First-principles data

formula & symmetry & case & functional & remark & result & measured \\
\hline
MgHgZn3S5 & Cm & - & DFT-PBE & - & computed widest gap near the Fermi level 1.036 eV; computed gap between filled and empty levels 1.036 eV & - \\
cubic AlH$_{3}$ & Fd$\bar{3}$m, no. 227 & neutral vacancy on the H sublattice, periodic cell with 64 atoms & HSE06@PBE & - & computed widest gap near the Fermi level 1.315 eV; computed gap between filled and empty levels 1.248 eV; largest spin moment on one atom 0.078 μB & undoped AlH3 (R-3c): optical gap 3.72 eV (powder, UV-vis diffuse reflectance absorption edge) \\
orthorhombic MgSiN2 & Pna21 & - & PBE0@PBE & - & computed widest gap near the Fermi level 6.182 eV; computed gap between filled and empty levels 6.182 eV & band gap 5.6 eV (wurtzite-type superstructure, orthorhombic, powder, X-ray absorption and emission spectroscopy) \\
monoclinic ordered Ge$_{0.25}$Si$_{0.75}$O$_{2}$ & P2/m, no. 10 & N-for-O substitution (site 4 of 4), doped with 6.25% nitrogen & r2SCAN+rVV10 & - & computed widest gap near the Fermi level 2.057 eV; computed gap between filled and empty levels 1.416 eV & - \\
zinc-blende GaP & F-43m & Ge substituting for P, 1 in 16 & DFT-PBE & - & computed widest gap near the Fermi level 1.288 eV; computed gap between filled and empty levels 0.000 eV & undoped GaP (zinc blende, F-43m): band gap 2.26 eV (indirect) \\
rhombohedral ScAlO$_{3}$ & R3c, no. 161 & Pb-for-Al substitution, doped with 12.5% lead & DFT-PBE & doubtful & computed widest gap near the Fermi level 2.047 eV & - \\
Cd4SSe3 & P3m1 & - & HSE06@PBE & - & computed widest gap near the Fermi level 1.446 eV; computed gap between filled and empty levels 1.446 eV & - \\
monoclinic ordered Si$_{0.5}$Ge$_{0.5}$ & Cm, no. 8 & - & hybrid DFT (HSE06) & - & computed widest gap near the Fermi level 1.188 eV; computed gap between filled and empty levels 1.188 eV & Si0.5Ge0.5 (alloy, amorphous): optical gap 1.43 eV (film, hydrogenated a-Si,Ge:H, about 50 at.% Ge, magnetron sputtered, Tauc plot) \\
WTe$_{2}$ & - & neutral vacancy on the Te sublattice in a sheet, periodic cell with 36 atoms & hybrid DFT (HSE06) & - & computed widest gap near the Fermi level 1.490 eV; computed gap between filled and empty levels 1.490 eV & - \\
rhombohedral Al$_{4}$C$_{3}$ & R$\bar{3}$m, no. 166 & Hg-for-Al substitution (site 1 of 2), 1/16 substitution & DFT-PBE & - & computed widest gap near the Fermi level 0.582 eV; computed gap between filled and empty levels 0.000 eV & undoped Al4C3 (R-3m): band gap 2.3 eV (single crystal, optical absorption) \\
trigonal YGe$_{2}$SbTe$_{5}$ & P3m1, no. 156 & - & HSE06@PBE & - & computed widest gap near the Fermi level 0.749 eV; computed gap between filled and empty levels 0.749 eV & - \\
monoclinic Sb$_{2}$S$_{3}$ & C2/m, no. 12 & - & DFT (LDA) & - & computed widest gap near the Fermi level 0.893 eV; computed gap between filled and empty levels 0.893 eV & Sb2S3 (stibnite, Pnma): band gap 1.72 eV \\
tetragonal Sr$_{2}$ZnN$_{2}$ & I4/mmm, no. 139 & Ag-for-Zn substitution, 1/5 substitution & revPBE+D3(BJ) & - & computed widest gap near the Fermi level 0.883 eV; computed gap between filled and empty levels 0.000 eV & - \\
monoclinic In$_{3}$Al$_{2}$P$_{2}$As$_{3}$ & Cm, no. 8 & - & HSEsol & - & computed widest gap near the Fermi level 1.350 eV; computed gap between filled and empty levels 1.350 eV & - \\
trigonal Se & P3$_{1}$21, no. 152 & substitutional I atom, 1/27 substitution & PBE+D3(BJ) & - & computed widest gap near the Fermi level 0.225 eV; computed gap between filled and empty levels 0.000 eV & undoped Se (hexagonal selenium, P3121): band gap 1.8 eV (quoted experimental value) \\
spinel CdGa$_{2}$O$_{4}$ & Fd$\bar{3}$m, no. 227 & In-for-Ga substitution, 1/8 substitution & PBE0@PBE & - & computed widest gap near the Fermi level 3.579 eV; computed gap between filled and empty levels 3.579 eV & undoped CdGa2O4 (Fd-3m): band gap 3.5 eV (powder, diffuse reflectance) \\
rhombohedral Al$_{4}$P$_{2}$AsSb & R3m, no. 160 & Te-for-Sb substitution, 1/4 substitution & RPBE+D3 & - & computed widest gap near the Fermi level 0.729 eV; computed gap between filled and empty levels 0.000 eV & - \\
cubic SiO$_{2}$ & P2$_{1}$3, no. 198 & - & hybrid DFT (HSE06) & - & computed widest gap near the Fermi level 7.599 eV; computed gap between filled and empty levels 7.599 eV & SiO2 (amorphous): band gap 9.3 eV (photoconductivity) \\
tetragonal NaAgCl$_{2}$ & P4/mmm, no. 123 & Se-for-Cl substitution (next to 4 Ag and 2 Na), 1/16 substitution & DFT-PBE & - & computed widest gap near the Fermi level 1.284 eV; computed gap between filled and empty levels 0.000 eV & - \\
cubic Ba$_{2}$ZrPbO$_{6}$ & Fm$\bar{3}$m, no. 225 & - & PBE0@PBE & - & computed widest gap near the Fermi level 4.665 eV; computed gap between filled and empty levels 4.665 eV & - \\
GaAlTe2 & - & Zn substituting for Ga in a sheet, under -0.8% of biaxial strain in its plane, 1 in 9 & HSEsol & - & computed widest gap near the Fermi level 1.605 eV; computed gap between filled and empty levels 0.412 eV; largest spin moment on one atom 0.106 μB & - \\
cubic ordered Cd$_{0.75}$Zn$_{0.25}$S & P$\bar{4}$3m, no. 215 & neutral vacancy on the S sublattice, periodic cell with 32 atoms & DFT-PBE & - & computed widest gap near the Fermi level 1.965 eV; computed gap between filled and empty levels 1.965 eV & - \\
InGa2P2As & I-4m2 & Ge substituting for As, 1 in 5 & PBEsol+D3(BJ) & - & computed widest gap near the Fermi level 0.435 eV; computed gap between filled and empty levels 0.000 eV & - \\
cubic LiH & Fm$\bar{3}$m, no. 225 & neutral vacancy on the Li sublattice, periodic cell with 54 atoms & DFT (r2SCAN) & - & computed widest gap near the Fermi level 3.728 eV; computed gap between filled and empty levels 0.000 eV & - \\
Na5H7Se4O18 & P-1 & S substituting for O (site 9 of 9), 1 in 18 & hybrid DFT (HSE06) & - & computed widest gap near the Fermi level 4.418 eV; computed gap between filled and empty levels 4.418 eV & - \\
monoclinic ordered Sc$_{0.75}$In$_{0.25}$N & C2/m, no. 12 & - & hybrid DFT (HSE06) & - & computed widest gap near the Fermi level 1.881 eV; computed gap between filled and empty levels 1.881 eV & - \\
chalcopyrite AgGaS$_{2}$ & I$\bar{4}$2d, no. 122 & - & HSE06@PBE & - & computed widest gap near the Fermi level 2.128 eV; computed gap between filled and empty levels 2.128 eV & band gap 2.68 eV (chalcopyrite) \\
orthorhombic RbBF$_{4}$ & Cmcm, no. 63 & - & HSE06@PBE & - & computed widest gap near the Fermi level 9.746 eV; computed gap between filled and empty levels 9.746 eV & - \\
trigonal ordered Sn$_{0.5}$Ge$_{0.5}$S$_{2}$ & P3m1, no. 156 & Cl-for-S substitution (site 2 of 4), doped with 25% chlorine & r2SCAN+D3(BJ) & - & computed widest gap near the Fermi level 0.330 eV; computed gap between filled and empty levels 0.000 eV & - \\
monoclinic Ga$_{4}$AlP$_{2}$As$_{3}$ & Cm, no. 8 & Se-for-As substitution (site 2 of 3), 1/9 substitution & AM05 & - & computed widest gap near the Fermi level 1.036 eV; computed gap between filled and empty levels 0.000 eV & - \\
CrF3 & R-3c & - & DFT-PBEsol & - & computed widest gap near the Fermi level 0.970 eV; computed gap between filled and empty levels 0.970 eV & - \\
GaAl3O6 & R3 & Cd substituting for Ga, 1 in 4 & DFT (LDA) & - & computed widest gap near the Fermi level 4.016 eV; computed gap between filled and empty levels 0.000 eV & GaAl3O6 (alloy, R-3c): band gap 7.88 eV (film, XPS energy-loss onset) \\